Computed values

hexagonal Y$_{3}$Sc$_{2}$Sb$_{3}$ [P6$_{3}$/mcm], Lu at the Y position, 1 in 12 by DFT (PBEsol) → ΔE$_{sub}$ 0.28 eV
monoclinic CaBi$_{2}$O$_{4}$(001) slab [C2/m], 18.3 Å film by HSE06 hybrid DFT → theoretical minimum vertical band gap 3.250 eV
Hf2ZrNbN4 [Pmm2] by BLYP → density of states within about 0.4 eV of the Fermi energy 0.333 states/eV per atom
trigonal TaMoAs$_{2}$ [P$\bar{3}$m1], Nb at the Mo position, 1 in 9 by r2SCAN meta-GGA → density of states within about 0.4 eV of the Fermi energy 0.413 states/eV per atom
Zr2Sn [P4/nmm], (100) surface, 10.2 Å film by WC → density of states within about 0.2 eV of the Fermi energy 1.272 states/eV per atom
IrRh2Zn [I-4m2], (100) surface, 7.6 Å film by TM → theoretical band-gap energy 0.00 eV
rhombohedral MgCdHg$_{2}$Te$_{4}$ [R3m], Zn at the Cd position, 1 in 4 by DFT-LDA (remark: doubtful: it includes the strain energy of another functional's geometry) → ΔE$_{sub}$ 0.00 eV
trigonal lutetium oxysulfide [P$\bar{3}$m1], F at the O position, 1 in 12 by HSE06 hybrid DFT (remark: doubtful: the run may have ended in a false, metastable or unconverged electronic or spin state) → theoretical width of the largest electronic gap close to E$_{F}$ 3.923 eV [experiment: Lu2O2S (P-3m1): optical gap 4.48 eV (at an unstated temperature, by diffuse reflectance, on a powder)]
tetragonal strontium thioaluminate [I422] by DFT-LDA → elastic stiffness c44 30.49 GPa, Poisson's ratio from the Hill-averaged bulk and shear moduli 0.245, isotropic aggregate V$_{P}$ 5.519 km s⁻¹, aggregate shear-wave velocity V$_{S}$ 3.207 km s⁻¹, Debye temperature (elastic) 378.8 K
monoclinic ScNiAl$_{4}$(110) slab [P2$_{1}$/m], 3.8 Å film by r²SCAN+rVV10 → work function 4.27 eV
Mg2Rh2Si [P4/mbm] by DFT (PBEsol) → volume 15.8 Å³/atom
tetragonal Rh$_{3}$In [I4/mmm] by r²SCAN+SOC → volume 15.1 Å³/atom
trigonal Sr$_{2}$Ag$_{6}$Sn [P$\bar{3}$m1] by r2SCAN meta-GGA → volume 23.1 Å³/atom
LaYPd4Al2 [P-6m2], neutral Pd interstitial, 32-atom cell by DFT (PBEsol) → density of states within about 0.4 eV of the Fermi energy 0.539 states/eV per atom
orthorhombic RuIrO$_{4}$ [Cmmm], neutral O self-interstitial, 24-atom cell, from the pure elements by DFT (PBEsol) → formation energy 3.43 eV
tetragonal Cr$_{8}$Rh [I4/mmm], neutral Cr vacancy (14-fold site), 27-atom cell by HSE12s → density of states within about 0.4 eV of the Fermi energy 0.624 states/eV per atom
In3Al5P6As2 [Pm], Hf substituting for In (site 2 of 3), 1 in 6 by DFT-LDA (remark: doubtful: it includes the strain energy of another functional's geometry) → ΔE$_{sub}$ 0.41 eV
triclinic Ba$_{5}$Mg$_{4}$Au$_{4}$ [P$\bar{1}$], Ca at the Mg position, 1 in 8 by DFT (PBEsol) → cell parameter a 4.720 Å, b-axis lattice constant 9.404 Å, lattice constant c 9.401 Å, mean dopant–neighbour distance over the 8 closest atoms 3.192 Å, relative change in volume per atom 2.165 %
orthorhombic Ca$_{2}$MgAsBi [Cmc2$_{1}$] by r²SCAN0 → theoretical band-gap energy 2.39 eV
Ti2ZnAl [P4/mmm] by r2SCAN meta-GGA → density of states within about 0.4 eV of the Fermi energy 0.878 states/eV per atom
fergusonite yttrium niobate, Br at the O position (4-fold site), 1 in 16 by r2SCAN meta-GGA → net spin magnetization integrated over the cell 0.999 Bohr magnetons, largest single-site spin moment (m$_{max}$) 0.630 Bohr magnetons
rhombohedral Zr$_{2}$GaC [R$\bar{3}$m] by PET-MAD-S 1.6 (machine-learned potential) → Voigt–Reuss–Hill shear modulus 82.22 GPa, isotropic Young's modulus in the Voigt–Reuss–Hill (VRH) scheme 202.9 GPa, elastic stiffness c11 268.9 GPa, elastic stiffness c12 56.21 GPa, elastic stiffness c13 58.67 GPa, elastic stiffness c33 257.9 GPa
HfZrNb2N4 [P3m1], (11-20) surface, 6.1 Å film by HSEsol → density of states within about 0.2 eV of the Fermi energy 0.441 states/eV per atom
cubic MgYHgTl(110) slab [F$\bar{4}$3m], 15.3 Å film by vdW-DF3-opt1 → work function 4.01 eV